First-principles data

Task: estimate the PBEsol result for CuCd [Pm3̄m, no. 221] (remark: doubtful).
Answer: mean Fermi velocity 13.36 10⁵ m/s

Q: What does LDA give for Zn2SSe [P3m1] (+4.5% biaxial strain in the (0001) plane)?
A: The volume is 21.5 Å³/atom.

Q: What does LDA (VWN) give for TiReS₄ [P6̄m2, no. 187] (under 6 GPa)?
A: The density of states within about 0.2 eV of the Fermi level is 0.758 states/eV per atom.

Task: estimate the PBE result for SnGeSeS₃ [P1, no. 1] (-1.5% [001] uniaxial strain) (remark: doubtful).
Answer: hole mass (harmonic mean over directions) 0.834 m_e

Task: estimate the LDA result for TaW2MoSe8 [P3m1].
Answer: density of states within about 0.4 eV of the Fermi level 0.204 states/eV per atom

Task: estimate the PET-MAD-S 1.6 (machine-learned potential) result for PtPdSi [Amm2, no. 38] (+0.8% equibiaxial strain in (001)).
Answer: energy relative to the unstrained cell 0.913 meV/atom and mean in-plane stress, positive in tension 1.284 GPa

In the lab, Ca2TiSiO6 (Fm-3m) shows a volume of 10.17 Å³/atom (diffraction).
Q: What does rigid-ion Morse (force field) give for Ca2TiSiO6 [P4/mmm] (P4/mmm order with 33% unlike pairs)?
A: The volume is 10.5 Å³/atom.

Task: estimate the PBEsol result for KBiHf₂O₆ [P4/mmm, no. 123].
Answer: mean electron mass 0.43 m_e

Q: What does PBE give for a two-dimensional structure of molybdenum dibromide dioxide (MoO₂Br₂) (biaxial in-plane strain ε = +1%)?
A: The electron affinity is 5.43 eV.

Task: estimate the PBE result for PdNiAg₂ [Pmmm, no. 47] (+0.8% equibiaxial strain in (010)) (remark: doubtful).
Answer: density of states within about 0.2 eV of the Fermi level 0.980 states/eV per atom and spin polarisation near the Fermi level -57.64 %

In the lab, BP (F-43m) shows a smallest direct gap of 4.25 eV (film, photo- and electroreflectance).
Q: What does GLLB-SC give for boron phosphide (BP) [F4̄3m, no. 216] (in the unit cell of BAs)?
A: The theoretical smallest direct gap is 3.984 eV.

Task: estimate the PBEsol result for YGaAl₂N₄ [P4̄2m, no. 111] (applied [110]–[001] shear of +3.6%).
Answer: mean electron mass 0.23 m_e